DFT results

1. Ni4NbZrSi4 (No. 65): MACE-MPA-0 (machine-learned potential) B_0 177 GPa
2. Th2CeO6 (No. 71), [001] axis strained uniaxially by +0.8%: r2SCANh computed band gap E_g 3.02 eV
3. InBPSb (R3m), at 3 GPa: r2SCAN computed band gap E_g 0.62 eV
4. Co2SnSi (No. 44), biaxially strained by -1% in the (100) plane: PBE a-axis lattice constant 5.127 Å, unit cell dimension b 7.890 Å, lattice parameter c 8.716 Å, ρ 7.479 g/cm³, nearest-neighbor distance averaged over all atoms 2.401 Å, shortest Sn nearest-neighbour distance 2.495 Å
5. SrPbPCl, 2D form: PBE+D3 (remark: doubtful) E_vac − E_CBM 4.46 eV
6. Hf2ZrCN (R3m): SCAN mean atomic volume 14.5 A^3/atom
7. Zr3NbTi4Si8 (Pmm2), +1.6% biaxial strain in the (010) plane: PBE mean atomic volume 16.3 A^3/atom
8. SrCaPt3O8 (No. 160): LDA hole conductivity effective mass (directional harmonic mean) 2.544 m₀
9. Ba2SrTi3O9 (No. 6), biaxially strained by +2.4% in the (001) plane, cell otherwise fixed: B3LYP computed smallest direct gap 4.357 eV
10. Y2MnFeO6 (No. 187): PET-OMat-S (machine-learned potential) (remark: not the ground state; without LO-TO splitting) top zone-centre optical mode 713 cm^-1
11. Mg4P2Se (No. 123): LDA mean atomic volume 20.6 A^3/atom
12. high quartz (SiO2), [1-100] axis strained uniaxially by +3%: BKS (force field) strain energy 5.274 meV/atom, uniaxial stress σ (positive in tension) 4.191 GPa
13. delta-MoN (P63mc), +4.5% shear strain between [0001] and [1-100]: PBEsol (remark: doubtful: the cells may differ in a second way, such as a distortion that only some of them made, so their differences needn't come from the stated change) density of states N(E) averaged over approximately E_F ± 0.4 eV 0.415 states/eV per atom, strain energy 19.17 meV/atom, shear component of the stress tensor 13.32 GPa
14. Hf2VTiO8 (No. 21): MACE-MPA-0 (machine-learned potential) mean atomic volume 12.9 A^3/atom
15. Ru2P (No. 225): PBE B_0 243 GPa
16. H4FeNiO4 (P2/m): rVV10 a-axis lattice constant 4.524 Å, unit cell dimension b 3.235 Å, lattice parameter c 5.606 Å, ρ 3.696 g/cm³, nearest-neighbor distance averaged over all atoms 1.206 Å, β (conventional cell) 90.14 degrees
17. Pb2ZrTiO6 (No. 25): LDA+U CBM effective mass 0.30 m₀
18. Zn3SiS (P3m1): revPBE density of states N(E) averaged over approximately E_F ± 0.2 eV 0.170 states/eV per atom
19. PtAgCu2 (Pmm2): LDA (remark: doubtful: it includes the strain energy of another functional's geometry) ΔE_f 0.03 eV/atom
20. MnCl3, sheet: LDA maximum spin magnetic moment on a single atom 4.070 μB
21. CoNiSi4 (No. 166): PBEsol ρ 5.033 g/cm³, nearest-neighbor distance averaged over all atoms 2.291 Å, a-axis lattice constant 3.769 Å, lattice parameter c 18.50 Å, average Co-site bond length (8 nearest neighbors) 2.292 Å
22. ZnSnO2 (P4mm): vdW-DF computed band gap E_g 1.62 eV
23. SiS2 (No. 14), biaxially strained by +0.5% in the (100) plane: revPBE+D3(BJ) (remark: without LO-TO splitting) top zone-centre optical mode 596 cm^-1 [expt.: unstrained SiS2 (bulk chain structure of edge-sharing tetrahedra, Ibam): highest zone-centre phonon = 630 cm⁻¹ (Raman)]
24. SnSi7C8 (P3m1), +2.4% biaxial strain in the (0001) plane, other dimensions held: PBEsol hole conductivity effective mass (directional harmonic mean) 0.620 m₀, strain energy 20.64 meV/atom, half-trace of the in-plane stress tensor (compression negative) 11.89 GPa